Computed values

Sr4Pt (Cmce) by r2SCAN+rVV10 -> formation energy from the elements -0.4 eV per atom
La3Ti4O12 (Amm2, orthorhombic) by r2SCAN+rVV10 -> formation energy from the elements -3.6 eV per atom
La2ZnO4 (Cmce, orthorhombic) by HSEsol -> formation energy from the elements -3.0 eV per atom
scheelite-type YAsO4 (I41/a) by r²SCAN -> formation energy from the elements -2.6 eV per atom
Na4Cu3FeO8 (C2/m) by r2SCAN+U -> formation energy from the elements -1.3 eV per atom
Ba3PbBi2O9 (C2/m, monoclinic) by r²SCAN -> formation energy from the elements -2.0 eV per atom
Ti2WGe2 (P4/mbm) by r²SCAN -> formation energy from the elements -0.5 eV per atom
BaSn3O4 (P-62c, hexagonal) by r2SCANh -> formation energy from the elements -1.8 eV per atom
TlY5Te5 (C2/m, monoclinic) by r²SCAN -> formation energy from the elements -1.5 eV per atom
HgTe2O2F10 (C2/c, monoclinic) by r2SCAN+rVV10 -> formation energy from the elements -1.9 eV per atom
TaW2 (Fmmm, orthorhombic) by r2SCAN+rVV10 -> formation energy from the elements -0.1 eV per atom
Ba6O5 (C2/m, monoclinic) by r²SCAN -> formation energy from the elements -2.5 eV per atom
NbWNi6 (Pmm2, orthorhombic) by r²SCAN -> formation energy from the elements -0.2 eV per atom
AgBi3 (R-3m) by r2SCAN+rVV10 -> formation energy from the elements 0.1 eV per atom
YBCO (Ba2YCu3O7) by GGA-PBEsol -> formation energy from the elements -1.9 eV per atom; vs experiment: formation enthalpy = -2660 kJ/mol, or -2.12 eV/atom (solution calorimetry)
HfNi2Si2 (I4/mmm, tetragonal) by r²SCAN -> formation energy from the elements -0.8 eV per atom